[PBEsol] 6R-CaSi₂: bulk modulus B0 = 66 GPa
[PET-OMat-S (machine-learned potential)] ordered CdSi₀.₅Ge₀.₅O₃ (R3̄): bulk modulus B0 = 197 GPa
[PBEsol] TaNb3P4 (R-3m): bulk modulus B0 = 187 GPa
[SevenNet-l3i5 (machine-learned potential)] Pb5CdS4Se2 (C2/m): bulk modulus B0 = 45 GPa
[PBEsol] B1 TiC: bulk modulus B0 = 269 GPa; vs lab value: bulk modulus = 240 GPa
[MACE-MPA-0+D3(BJ) (machine-learned potential)] zinc magnesium iron hydride (ZnMgFeH₆) (F4̄3m): bulk modulus B0 = 131 GPa
[r²SCAN] ordered InSb₀.₅As₀.₅ (P4̄m2): bulk modulus B0 = 50 GPa
[SevenNet-l3i5 (machine-learned potential)] face-centered cubic Cu: bulk modulus B0 = 155 GPa; vs lab value: bulk modulus = 140 GPa (cold-drawn)
[MACE-MPA-0 (machine-learned potential)] AlZr₆SiC₄ (P6̄m2): bulk modulus B0 = 174 GPa
[PET-OMAD-S (machine-learned potential)] tantalum hafnium carbide (TaHfC₂) (P6̄m2): bulk modulus B0 = 264 GPa
[PBEsol] δ-NbN: bulk modulus B0 = 336 GPa; vs lab value: bulk modulus = 292 GPa (single crystal, from measured single-crystal elastic constants)
[SevenNet-l3i5 (machine-learned potential)] PtCo2Si6 (Immm): bulk modulus B0 = 152 GPa
[PBEsol] SiCO4 (P2): bulk modulus B0 = 105 GPa
[PET-MAD-S 1.6 (machine-learned potential)] palladium silicide (Pd₂Si) (Pnnm): bulk modulus B0 = 131 GPa
[PBE] mercury manganese sulfide (HgMnS₂) (P3m1) (remark: not the ground state): bulk modulus B0 = 55 GPa
[PBE] cubic diamond (C): bulk modulus B0 = 434 GPa; vs lab value: bulk modulus = 442 GPa (diamond)